Crystal & Symmetry & Case & Functional & Remark & Result & experimental value \\
\hline
rock-salt HfN & Fm$\bar{3}$m & - & PBE & - & density of states within about 0.2 eV of the Fermi level 0.314 states/eV per atom; mean Fermi velocity 10.65 10⁵ m/s & - \\
In$_{2}$O & Pn$\bar{3}$m & - & AM05 & - & density of states within about 0.2 eV of the Fermi level 0.512 states/eV per atom & - \\
ordered LiCl$_{0.8}$Br$_{0.2}$ & I4/mmm & at 8 GPa & PBEsol & without LO-TO splitting & highest zone-center phonon 434 cm-1 & LiCl0.8Br0.2 (alloy, Fm-3m): highest zone-centre phonon 189 cm⁻¹ (film, 295 K, far-infrared transmission minimum) \\
MgCdTe2 & P-4m2 & - & PBE & - & lattice constant a 4.650 Å; lattice constant c 6.536 Å; density 4.606 g/cm³; mean distance to the nearest neighbour 2.830 Å; shortest distance from Te to its first shell of neighbours 2.818 Å; longest distance from Te to its first shell of neighbours 2.866 Å & - \\
Sn$_{2}$GeSe$_{6}$ & P$\bar{3}$1m & - & LDA & - & elastic constant C33 31.26 GPa; elastic constant C44 9.52 GPa; Poisson's ratio (Hill average) 0.273 & - \\
Ti & P6/mmm & -0.8% biaxial strain in the (11-20) plane & EAM (force field) & - & lowest optical phonon at the zone centre (negative if imaginary) -96.49 cm⁻¹ & - \\
Ta$_{2}$NbN$_{3}$ & P$\bar{6}$2m & - & RPBE & - & density of states within about 0.2 eV of the Fermi level 0.126 states/eV per atom & - \\
Al & - & at 4.5 GPa & r2SCAN & - & density of states within about 0.2 eV of the Fermi level 0.330 states/eV per atom; mean Fermi velocity 15.52 10⁵ m/s; melting point 1394 K & Al (Fm-3m) at ambient pressure: melting point 660 °C, or 933 K (99% purity) \\
NiPSe$_{3}$ & R$\bar{3}$ & - & rev-vdW-DF2 & not the ground state & density of states within about 0.2 eV of the Fermi level 0.718 states/eV per atom; spin polarisation near the Fermi level 5.05 %; largest spin moment on one atom 0.467 μB & - \\
2H-Si$_{0.5}$Ge$_{0.5}$ & - & - & AM05 & - & energy relative to the Cm structure 19.01 meV/atom & - \\
CoIrAl$_{2}$ & Pmma & - & r2SCAN & doubtful: it includes the strain energy of another functional's geometry & formation energy -0.6 eV/atom & - \\
L12 CoNi$_{3}$ & Pm$\bar{3}$m & - & r2SCAN & - & density of states within about 0.2 eV of the Fermi level 1.445 states/eV per atom; mean Fermi velocity 2.401 10⁵ m/s; spin polarisation near the Fermi level -82.82 %; largest spin moment on one atom 1.982 μB; energy relative to the R-3m structure 23.01 meV/atom & CoNi3 (Fm-3m): ordered moment 1.9 μB (for Co, neutron diffraction) \\
NdLa & R$\bar{3}$m & (0001) in-plane biaxial strain of -1.5% & PBE & - & magnetic moment 2.1 μB/atom & - \\
NbW3S8 & Imm2 & -3% biaxial strain in the (010) plane & GFN1-xTB (tight binding) & - & density of states within about 0.4 eV of the Fermi level 0.368 states/eV per atom; energy relative to the unstrained cell 21.08 meV/atom; mean in-plane stress, positive in tension -7.138 GPa & - \\
NiCu$_{2}$ & Immm & - & r2SCAN & - & formation energy 0.0 eV/atom & - \\
VBrCl & Cm & +1% uniaxial strain along [100] & MACE-MPA-0+D3(BJ) (machine-learned potential) & doubtful & energy relative to the unstrained cell 0.459 meV/atom; uniaxial stress, positive in tension 0.638 GPa & - \\